First-principles data

| Compound | Symmetry | Case | Functional | Remark | Volume [Å³/atom] | expt. |
|---|---|---|---|---|---|---|
| HfWMo₂N₄ | P2/m | 4 GPa | DFT (PBE) | - | 10 | - |
| ordered Sn₀.₅Si₀.₅S₀.₅Se₁.₅ | P3m1 | - | PBE+D3(BJ) | - | 22 | - |
| Co₄HfNbSi₄ | Cmmm | - | r2SCAN meta-GGA | - | 13 | - |
| FeNiB | Fmmm | -2% biaxial strain parallel to (010) | MACE-MPA-0 (machine-learned potential) | - | 9 | - |
| InTiF₄ | P4̄3m | - | LAK | - | 22 | - |
| A15 V3Pb | Pm-3n | -1.6% uniaxial strain along [111] | SevenNet-0 (machine-learned potential) | - | 16 | unstrained V3Pb (Pm-3n): volume = 15.04 Å³/atom (diffraction) |
| InS (indium(II) sulfide) | R3m | - | r2SCAN+D3(BJ) | - | 26 | InS (Pnnm): volume = 23.29 Å³/atom (diffraction) |
| BaCoSO | Cmcm | +2% biaxial strain in the (100) plane | DFT (PBE) | - | 20 | - |
| tetragonal CaTiO3 | I4/mcm | -2.4% biaxial strain in the (001) plane | DFT (PBEsol) | - | 11 | unstrained CaTiO3 (I4/mcm): volume = 11.76 Å³/atom (298 K, diffraction) |
| CeTe | Fm-3m | -0.75% biaxial strain in the (001) plane | DFT (PBEsol) | - | 30 | unstrained CeTe (Fm-3m): volume = 31.95 Å³/atom (diffraction) |
| HfCo₂ | Fd3̄m | 12 GPa | r2SCAN meta-GGA | - | 12 | HfCo2 (Fd-3m) at ambient pressure: volume = 13.68 Å³/atom (diffraction) |
| ordered PbS₀.₅Se₀.₅ | P4/mmm | 1 GPa | SevenNet-0 (machine-learned potential) | - | 28 | - |
| GaAlCO | P3m1 | - | MACE-MPA-0 (machine-learned potential) | doubtful: it relaxed to a cell whose proportions differ from the given one's by over 8% | 12 | - |
| Rb₄Cr₅O₁₂ | P1 | - | PBE+U | - | 15 | - |
| ordered Mg₀.₅Cd₀.₅SnO₂ | Pm | - | rev-vdW-DF2 | - | 17 | - |
| GeSb2Te4 | I-4m2 | - | AM05 | - | 31 | - |